DFT results

formula & space group & case & functional & result & expt. \\
\hline
HBTeO4 & No. 1 & - & r2SCAN+rVV10 & volume 11 Å³ per atom & - \\
Ca(OH)2-II & - & - & r2SCAN+rVV10 & density 2.65 g/cm³; energy above competing phases 12 meV/atom; cohesive energy 4.56 eV/atom & Ca(OH)2 (P-3m1): cohesive energy 2097.9 kJ/mol (298.15 K, enthalpy of atomisation at 298 K); Ca(OH)2 (hexagonal, P-3m1): density 2.2 g/cm³ (approximate) \\
KNaNb2O6 & R3 & - & r2SCAN+rVV10 & volume 13 Å³ per atom & - \\
GePBr7 & No. 160 & - & r2SCAN & electronic permittivity by r2SCAN 2.88 & - \\
NaAlF4 & No. 63 & - & r2SCAN & volume 12 Å³ per atom & volume 11.84 Å³/atom (diffraction) \\
Li2Zn5 & No. 191 & - & r2SCAN+rVV10 & formation energy -0.1 eV per atom & - \\
NaBa3N & P63/mmc & - & isotropic Eliashberg theory in r2SCAN & superconducting temperature by isotropic Eliashberg theory 0.0 K & - \\
K2HgSiSe4 & I-42m & - & PET-OMAD, quasi-harmonic to first order (on a structure that the potential relaxed and DFT didn't) & mean linear thermal expansion at 300 K by a learned potential 30.2 10⁻⁶/K; mean Grüneisen parameter at 300 K by a learned potential 1.34; thermal expansion along a at 300 K by a learned potential 42.3 10⁻⁶/K; thermal expansion along b at 300 K by a learned potential 42.3 10⁻⁶/K; thermal expansion along c at 300 K by a learned potential 6.0 10⁻⁶/K & - \\
AlTaO4 & No. 109 & temperature: 300 & Boltzmann equation in PET-MAD, on a structure that the potential relaxed and DFT didn't & share of the lattice thermal conductivity that is tunnelling between modes at 300 K by the Boltzmann equation in a learned potential 5 %; share of the heat-carrying phonons' scattering that is by four-phonon collisions at 300 K by the Boltzmann equation in a learned potential 5 %; free path beyond which half of the heat is carried at 300 K by the Boltzmann equation in a learned potential 32.1 nm & - \\
NiAs-type RhBi & - & - & r2SCAN & net magnetic moment 0.0 μB per atom & - \\
V13OsSb2 & No. 202 & - & a learned potential, Reuss's bound at 300 K, on a structure that the potential relaxed and DFT didn't & Reuss bulk modulus at 300 K by a learned potential 174.7 GPa & - \\
BaCuSbTe3 & Pmn21 & - & r2SCAN & volume 35 Å³ per atom & - \\